Simulation summary

formula & symmetry & system & functional & calculated electronic band gap [eV] & experiment \\
\hline
lead metastannate & R$\bar{3}$, #148 & lattice fixed to that of CdSnO$_{3}$ & HSEsol+SOC & 2.83 & unstrained PbSnO3 (Fd-3m): band gap = 2.8 eV (powder, UV-vis diffuse reflectance) \\
KHCl$_{2}$ & I4/mcm, #140 & lattice fixed to that of KHBr$_{2}$ & HISS & 7.00 & - \\